[DFT-PBE] orthorhombic ordered Ta0.25Nb0.75N (Pmm2, No. 25), [010] axis strained uniaxially by -1.5%: maximum distance from Ta to its first-shell neighbors = 2.253 Å, mean ε_trans = 0.272 %
[DFT-r2SCAN] trigonal Mn2Pd (P-3m1, No. 164) (remark: not the ground state; doubtful: it includes the strain energy of another functional's geometry): formation enthalpy = -0.1 eV/atom
[DFT-PBEsol] orthorhombic PbSnGe2 (Pmm2, No. 25): mean atomic volume = 24 Å^3/atom
[r2SCAN+rVV10] monoclinic FeVP2S6 (C2, No. 5): net magnetization = 0.1 μ_B/atom
[DFT-r2SCAN] orthorhombic Pd2As (Cmc21, No. 36), -1.5% (001) biaxial strain: maximum distance from As to its first-shell neighbors = 2.827 Å, out-of-plane strain ε_⊥ for the (001) orientation = 1.561 %
[DFT-PBEsol] Ga2SeS, sheet (remark: without LO-TO splitting): highest phonon wavenumber at q = 0 (without LO–TO splitting) = 346 cm-1
[CHGNet 0.3.0 (machine-learned potential)] CuMnO2 (P4/mmm): modulus of rigidity (Hill average) = 37.33 GPa, Young's modulus (Voigt–Reuss–Hill average) = 102.6 GPa, maximum zone-centre phonon frequency ω_max of the modelled cell = 511.5 cm-1, ν (Hill average) = 0.374, speed of sound (longitudinal, polycrystalline) = 5.566 km s⁻¹, transverse elastic wave velocity in the polycrystal = 2.500 km s⁻¹
[DFT-r2SCAN] orthorhombic CoB (Pnma, No. 62), under an applied pressure of 5 GPa: a-axis length = 5.084 Å, lattice parameter b = 3.031 Å, lattice constant c = 3.870 Å, density ρ = 7.768 g/cm^3, mean nearest-neighbour (NN) spacing = 1.944 Å, smallest first-neighbour distance of cobalt = 2.057 Å; vs experimental value: CoB (Pnma): a = 5.25, b = 3.042, c = 3.956 Å (powder X-ray diffraction, on the paper's own axes); CoB (Pnma) at ambient pressure: density = 7.25 g/cm³ (single crystal, 291 K, specific gravity)